Computed values

Q: What does LDA give for SiGe (Cm) (uniaxial [100] strain of -3%)?
A: The atomic volume is 20.6 Å³ per atom.

Q: What does PET-OMat-S (machine-learned potential) give for alpha-quartz SiO$_2$ ((0001) biaxial strain, ε = +0.5%)?
A: The atomic volume is 13.4 Å³ per atom.
Measurements on unstrained SiO2 (P3121) find a volume of 12.58 Å³/atom (diffraction).

Q: What does PBEsol give for GeSi3O8 (P3m1)?
A: The atomic volume is 18.0 Å³ per atom.

Task: estimate the PET-OMat-S (machine-learned potential) result for the potassium manganese fluoride KMnF$_3$ (P4/mmm).
Answer: atomic volume 15.5 Å³ per atom
In the lab, KMnF3 (Pm-3m) shows a volume of 14.70 Å³/atom (298 K, diffraction).

Q: What does PBEsol give for the lead tin fluoride PbSnF$_4$ (C222$_1$) ((010) biaxial strain, ε = -2%)?
A: The atomic volume is 16.9 Å³ per atom.

Task: estimate the PBE result for the gallium indium oxide GaIn$_3$O$_6$ (Cm).
Answer: atomic volume 13.3 Å³ per atom

Q: What does SevenNet-l3i5 (machine-learned potential) give for HfMoCN (P4/mmm)?
A: The atomic volume is 11.4 Å³ per atom.

Task: estimate the SCAN result for MgCl2 (Pnnm).
Answer: atomic volume 21.3 Å³ per atom
In the lab, MgCl2 (P-3m1) shows a volume of 22.68 Å³/atom (diffraction).

Q: What does SevenNet-0 (machine-learned potential) give for Au2CoSn (Fm-3m) (remark: not the ground state)?
A: The atomic volume is 18.2 Å³ per atom.

Q: What does PBE give for CoCuAl2 (P-6m2)?
A: The atomic volume is 13.0 Å³ per atom.

Task: estimate the PET-MAD-S 1.6+D3(BJ) (machine-learned potential) result for 2H-WSe$_2$ ((0001) biaxial strain, ε = +1%).
Answer: atomic volume 21.2 Å³ per atom
In the lab, unstrained WSe2 (P63/mmc) shows a volume of 20.26 Å³/atom (diffraction).

Q: What does rev-vdW-DF2 give for MoW3Te8 (Imm2)?
A: The atomic volume is 25.4 Å³ per atom.

Task: estimate the PBE+D3(BJ) result for PtSSe (P3m1).
Answer: atomic volume 18.4 Å³ per atom

Q: What does PBE give for the yttrium niobium oxide YNbO$_4$ (P2$_1$/c)?
A: The atomic volume is 13.3 Å³ per atom.
In the lab, YNbO4 (C2/c) shows a volume of 12.22 Å³/atom (diffraction).

Task: estimate the PBE result for In4PAs2Sb (Pm).
Answer: atomic volume 30.5 Å³ per atom

Q: What does rev-vdW-DF2 give for SiBiI (P3m1)?
A: The atomic volume is 30.3 Å³ per atom.

Task: estimate the PET-MAD-S 1.6 (machine-learned potential) result for PtPdSi (F-43m) (+1.5% uniaxial strain along [001]).
Answer: atomic volume 15.4 Å³ per atom

Q: What does PBEsol give for Ag$_4$CuNiSn$_2$ intermetallic (Pm) ((010) biaxial strain, ε = -1.2%)?
A: The atomic volume is 16.3 Å³ per atom.

Q: What does MACE-MPA-0 (machine-learned potential) give for rock-salt GeSe (Fm-3m)?
A: The atomic volume is 22.7 Å³ per atom.
Experimentally, GeSe (Pnma) has a volume of 22.57 Å³/atom (diffraction).

Q: What does SevenNet-l3i5 (machine-learned potential) give for HfZrN (Cmmm) (-3.6% biaxial strain in the (100) plane)?
A: The atomic volume is 15.3 Å³ per atom.

Q: What does PBE give for RuCo2Ni2Si10 (R-3m) (-2% biaxial strain in the (0001) plane)?
A: The atomic volume is 13.1 Å³ per atom.

Task: estimate the PBE result for the scandium indium nitride ScInN$_2$ (P4/mmm) (uniaxial [001] strain of +1.5%).
Answer: atomic volume 12.4 Å³ per atom

Task: estimate the PBE result for the lead iron tantalum oxide Pb$_2$FeTaO$_6$ (Pmm2) ((010) biaxial strain, ε = -2%) (remark: not the ground state).
Answer: atomic volume 13.1 Å³ per atom

Q: What does PBEsol give for the scandium lead bismuth oxide ScPb$_2$BiO$_6$ (Amm2)?
A: The atomic volume is 14.6 Å³ per atom.

Q: What does LDA give for TiNiSi2 (P4/mmm) (+1.6% uniaxial strain along [001])?
A: The atomic volume is 12.3 Å³ per atom.

Task: estimate the LDA result for LaY intermetallic (P$\bar{6}$m2).
Answer: atomic volume 31.4 Å³ per atom

Q: What does PET-MAD-S 1.6 (machine-learned potential) give for CuAu-ordered Ga$_2$AsSb?
A: The atomic volume is 25.8 Å³ per atom.

Q: What does PW91 give for CsCl-type AgLi (Pm$\bar{3}$m)?
A: The atomic volume is 16.0 Å³ per atom.
In experiments on AgLi (Pm-3m), the volume is 15.90 Å³/atom (diffraction).

Task: estimate the LDA result for the hafnium tungsten oxide HfWO$_4$ (I$\bar{4}$m2).
Answer: atomic volume 12.0 Å³ per atom

Q: What does PET-OMAD-S (machine-learned potential) give for Al$_3$As$_2$Sb (I$\bar{4}$m2)?
A: The atomic volume is 24.9 Å³ per atom.

Q: What does MACE-MPA-0 (machine-learned potential) give for HgCuMgO3 (Pmm2) (at 12 GPa)?
A: The atomic volume is 10.8 Å³ per atom.

Q: What does PBEsol give for SnGeSi$_4$ (Imm2)?
A: The atomic volume is 22.6 Å³ per atom.